Crystal  Space group  Method  Remark  Heat of formation [eV atom⁻¹]  expt.
NbScSb2Cl2  P-6m2, #187  PBE+D3(BJ)  -  -0.65  -
AlGa2In3Sb6  Cm, #8  PBE+D3  doubtful: it includes the strain energy of another functional's geometry  -0.12  -
ordered Cd0.375Hg0.375Zn0.25Se  Cmm2, #35  PET-OMat-S (machine-learned potential)  -  -0.47  -
LuSbN2F2  P-4m2, #115  GGA-PBE  -  -1.58  -
CoMgO2  Cm, #8  GGA-PBE  not the ground state  -1.61  -
ordered In0.5Ga0.5P0.5As0.5  Pmm2, #25  PET-OMAD-S (machine-learned potential)  -  -0.25  -
TiCeKO4  P4/nmm, #129  GGA-PBEsol  -  -3.03  -
AgBaTeF  P4/nmm, #129  LDA  -  -2.09  -
CsCl-type RhIn  Pm-3m, #221  LDA  doubtful: it includes the strain energy of another functional's geometry  -0.43  -
Hf3SrBa2O9  P4/mmm, #123  GGA-PBEsol  doubtful: it includes the strain energy of another functional's geometry  -3.47  -
FeCoPt  I4mm  GGA-PBEsol  -  -0.05  -
HfVO4  P21/c  r²SCAN  doubtful: it includes the strain energy of another functional's geometry  -3.20  -
ordered Zn0.75Hg0.25Se0.25S0.25Te0.5  P3m1, #156  r²SCAN+D3(BJ)  doubtful: it includes the strain energy of another functional's geometry  -0.53  -
layered LiNiO2  R-3m  GGA-PBEsol  -  -1.36  formation enthalpy = -593.2 kJ/mol (powder, 298 K, high-temperature oxide melt drop solution calorimetry)
Nb3Fe3Ga2C2  P-4m2  MACE-MPA-0 (machine-learned potential)  -  -0.14  -
NbAs (niobium arsenide)  I41md, #109  GGA-PBEsol  -  -0.74  -
CuLi2ClBr2  P3m1, #156  SevenNet-l3i5 (machine-learned potential)  doubtful: it includes the strain energy of another functional's geometry  -1.16  -
GaCu3N  Pm-3m, #221  GGA-PBEsol  -  0.27  -
ordered HgS0.2Se0.4Te0.4  R3m, #160  GGA-PBE  -  -0.15  -
NbLi2AsO6  R3, #146  GGA-PBE  -  -2.04  -
Pb4MgS4Se  Cm  PET-OMat-S (machine-learned potential)  -  -0.68  -
SnZrMg4O8  P2/m, #10  MACE-MPA-0+D3(BJ) (machine-learned potential)  -  -2.79  -
NiCuRu2  Pmmm, #47  WC  -  0.28  -
NiS3  Pmmm, #47  GGA-PBE  -  0.18  -